Simulation summary

## ilmenite-type ZnTiO$_3$ (R$\bar{3}$, #148), substitutional Ir impurity at the Ti site, 25% Ir doping
r2SCAN results
length of lattice vector a: 5.079 angstrom
cell length c: 13.98 angstrom
mean distance between the dopant and its 6 nearest neighbours: 2.016 angstrom
volume change per atom: 1.086 %

## Zr2Pt3PdSi4 (P-4m2)
r2SCAN results
length of lattice vector a: 3.902 angstrom
cell length c: 10.58 angstrom

## L10 NbIr, substitutional Sc impurity at the Ir site, 1/16 substitution
r2SCAN results
length of lattice vector a: 2.883 angstrom
cell length c: 3.875 angstrom
mean distance between the dopant and its 12 nearest neighbours: 2.929 angstrom
volume change per atom: 1.702 %

## SrLa$_5$Au$_6$ (C2/m, #12), substitutional Ag impurity at the Au site (next to 6 Au, 6 La and 2 Sr), 1/18 substitution
r2SCAN results
length of lattice vector a: 5.352 angstrom
b-axis lattice constant: 16.08 angstrom
cell length c: 7.531 angstrom
mean distance between the dopant and its 14 nearest neighbours: 3.492 angstrom
volume change per atom: 0.158 %

## MgZnSe2 (P3m1), Sb substituting for Se (next to 1 Mg and 3 Zn), 1 in 18
r2SCAN results
length of lattice vector a: 4.108 angstrom
cell length c: 6.790 angstrom
mean distance between the dopant and its 4 nearest neighbours: 2.662 angstrom
volume change per atom: 1.390 %

## Cs3Au2I (P4/mmm)
r2SCAN results
length of lattice vector a: 4.413 angstrom
cell length c: 13.13 angstrom

## UAsTe (P4/nmm, #129)
PBEsol results
length of lattice vector a: 4.075 angstrom
cell length c: 8.629 angstrom
theoretical density: 10.21 g/cm³
mean nearest-neighbour distance: 2.968 angstrom
shortest interatomic distance d$_{min}$: 2.882 angstrom
experimental value: a = 4.167, c = 8.764 Å (diffraction); UAsTe (UGeTe type, I4/mmm): density = 9.836 g/cm³ (X-ray diffraction)

## Ge$_3$Bi$_2$Te$_6$ (Cm, #8)
r2SCAN+rVV10 results
length of lattice vector a: 7.343 angstrom
b-axis lattice constant: 4.243 angstrom
cell length c: 21.69 angstrom

## Si$_2$Te$_3$ (P$\bar{3}$1m, #162)
r2SCAN+rVV10 results
length of lattice vector a: 6.790 angstrom
cell length c: 7.069 angstrom
theoretical density: 5.164 g/cm³
mean nearest-neighbour distance: 2.534 angstrom
mean interlayer distance: 7.069 angstrom
experimental value: Si2Te3 (hexagonal, P-31c): density = 4.5 g/cm³

## IrBiSe (P2$_1$/c, #14)
r2SCAN results
length of lattice vector a: 6.582 angstrom
b-axis lattice constant: 6.345 angstrom
cell length c: 6.598 angstrom
theoretical density: 11.98 g/cm³
mean nearest-neighbour distance: 2.581 angstrom
β angle of the conventional unit cell: 104.9 degrees
experimental value: IrBiSe (pyrite type, P213): density = 12.82 g/cm³ (298 K, ordered, X-ray density)

## rock-salt SnSe (Fm$\bar{3}$m, #225), substitutional Nb impurity at the Sn site, 6.25% Nb doping
r2SCAN results
length of lattice vector a: 5.991 angstrom
mean distance between the dopant and its 6 nearest neighbours: 2.822 angstrom
volume change per atom: -1.213 %

## RbLiCdS$_2$ (C2/m, #12)
r2SCAN results
length of lattice vector a: 13.27 angstrom
b-axis lattice constant: 4.241 angstrom
cell length c: 9.367 angstrom

## Pt$_2$Sn$_3$ (P6$_3$/mmc, #194), substitutional Re impurity at the Sn site (6-fold site), 16.7% Re doping
PBEsol results
length of lattice vector a: 4.333 angstrom
cell length c: 12.58 angstrom
mean distance between the dopant and its 6 nearest neighbours: 2.818 angstrom
volume change per atom: -4.204 %

## AgC$_2$N$_3$ (Pnma, #62), substitutional Te impurity at the Ag site, 1/8 substitution
PBEsol results
length of lattice vector a: 16.15 angstrom
b-axis lattice constant: 3.507 angstrom
cell length c: 7.245 angstrom
mean distance between the dopant and its 2 nearest neighbours: 2.207 angstrom
volume change per atom: 10.52 %

## AgC2O2 (P21/c), P substituting for C (site 2 of 2), 12.5% P
PBEsol results
length of lattice vector a: 3.340 angstrom
b-axis lattice constant: 8.201 angstrom
cell length c: 9.975 angstrom
average distance from the dopant atom to the nearest neighboring atom: 1.618 angstrom
volume change per atom: 3.283 %

## Ti$_2$In$_5$ (P4/mbm, #127), substitutional vanadium impurity at the Ti site, 1/8 substitution
r2SCAN results
length of lattice vector a: 9.996 angstrom
cell length c: 2.982 angstrom
mean distance between the dopant and its 12 nearest neighbours: 2.985 angstrom
volume change per atom: -0.886 %